First-principles data

At the DD-RSH-CAM with spin-orbit coupling level, Ag2SeO3 in P21/c shows a calculated energy band gap of 4.50 eV. Measurements on it find a band gap of 3.72 eV (powder, diffuse reflectance).
According to HSE06+D3, K2Na2Sn2Sb2IBr in R3m has a calculated energy band gap of 1.69 eV.
According to HSE06, Au3ScO6 in P-1 has a calculated energy band gap of 2.54 eV.
At the HSE06 level, NaLiCa4Sb2O2 in P-4m2 shows a calculated energy band gap of 1.77 eV.
At the r²SCAN level, CdZnSiTe4 in I-4 shows a calculated energy band gap of 1.56 eV.
At the HSE06 level, beta-ZrNBr shows a calculated energy band gap of 2.43 eV.
At the GW (G0W0 from r²SCAN) level, PON in Ima2 shows a calculated energy band gap of 8.25 eV.
At the DD-r²SCANH with spin-orbit coupling level, GaAlF6 in R32 shows a calculated energy band gap of 12.84 eV.
At the HSE06 level, CdGe6Te7 in R3m shows a calculated energy band gap of 0.55 eV.
According to DD-r²SCANH with spin-orbit coupling, Ba4GaSb3O12 in I41/amd has a calculated energy band gap of 1.41 eV.
According to HSE06, K2TaNbO6 in R3m has a calculated energy band gap of 3.58 eV. Measurements on KTa0.5Nb0.5O3 (alloy) find a band gap of 3.6 eV.
According to HSE06, GaGeAsS in P-6m2 has a calculated energy band gap of 1.22 eV.
According to HSE06, NaCu2VS4 in P-42m has a calculated energy band gap of 1.96 eV.
At the DD-RSH-CAM with spin-orbit coupling level, HgAsP3 in P3m1 shows a calculated energy band gap of 0.63 eV.
At the LDA level, Pd9S8 in Fm-3m shows a calculated energy band gap of 0.00 eV.
At the DD-RSH-CAM level, Na9Be3B10O21(BO3) in R3 shows a calculated energy band gap of 7.96 eV.